Co (Fm-3m), spins up-up-down-down
functional: optB88-vdW+SOC
calculated band-gap energy: 0.00 eV
observed: Co (A1, Fm-3m): band gap = 0 eV (metallic, no gap)

VOCl3 (Aem2)
functional: r2SCAN+D3(BJ)
calculated band-gap energy: 2.84 eV

Na3PSe4 (Pmn21)
functional: SOGGA11-X
calculated band-gap energy: 4.56 eV

SrAl2ZrO6 (P4/mmm)
functional: HSEsol
calculated band-gap energy: 3.05 eV

C16H11BrO (P21/c), at 0.5 GPa
functional: HSE06+D3
calculated band-gap energy: 2.66 eV

HfZrPt12In2 (I4/mmm), biaxially strained by +4.5% in the (110) plane, cell otherwise fixed
functional: HSE06
calculated band-gap energy: 0.00 eV

ordered In0.25Al0.75P (Amm2)
functional: GLLB-SC
calculated band-gap energy: 2.49 eV

pyrochlore Sc2Si2O7 (Fd-3m)
functional: mBJ
calculated band-gap energy: 4.95 eV

NbRuIrCu (Pmmm), +1.2% biaxial strain in the (001) plane
functional: revTPSS
calculated band-gap energy: 0.00 eV

Na2LiRhH6 (P-3m1)
functional: WC
calculated band-gap energy: 2.81 eV

Te (Pm-3m)
functional: HSE06
calculated band-gap energy: 0.00 eV
observed: Te (P3121): band gap = 0.33 eV

beta-InSe (P63/mmc), +3.6% shear deformation between [1-100] and [11-20]
functional: evGW@r2SCAN
calculated band-gap energy: 1.54 eV
observed: unstrained InSe (P63/mmc): band gap = 1.34 eV (12 K, photoluminescence)

AgPS (Pnma), under 2 GPa
functional: HSE06
calculated band-gap energy: 0.89 eV

KGaOTe (Pmm2)
functional: LDA
calculated band-gap energy: 0.00 eV

K4Na2SbBi (P-6m2), under uniaxial strain of -1.2% in the [1-100] direction
functional: rVV10
remark: doubtful: the gap is so narrow that the bands may be crossed or inverted
calculated band-gap energy: 0.06 eV

Sb2Se5 (C2/m), in the As2Se5 lattice
functional: BEEF-vdW
calculated band-gap energy: 0.00 eV

Al4NbC5 (I4/m), on the lattice of Hf4NbC5
functional: HSE06
calculated band-gap energy: 0.00 eV

C4H11NO2Te (Pmn21)
functional: TPSS
calculated band-gap energy: 2.86 eV

Ti4S2Te3Se3 (Pm), in the W4S2Te3Se3 lattice
functional: HSE06
calculated band-gap energy: 0.00 eV

Ag5Pd3 (P2/m), in the Ag5Cu3 lattice
functional: HSE03
calculated band-gap energy: 0.00 eV

ZrCuAl (Imma)
functional: LAK
calculated band-gap energy: 0.00 eV

C12H10P2Te2 (P1)
functional: LDA
calculated band-gap energy: 0.88 eV

Ni12AlSb3 (P4/mmm)
functional: PBEsol
calculated band-gap energy: 0.00 eV

ordered Ge0.875Si0.125 (P-43m)
functional: GFN1-xTB (tight binding)
calculated band-gap energy: 0.19 eV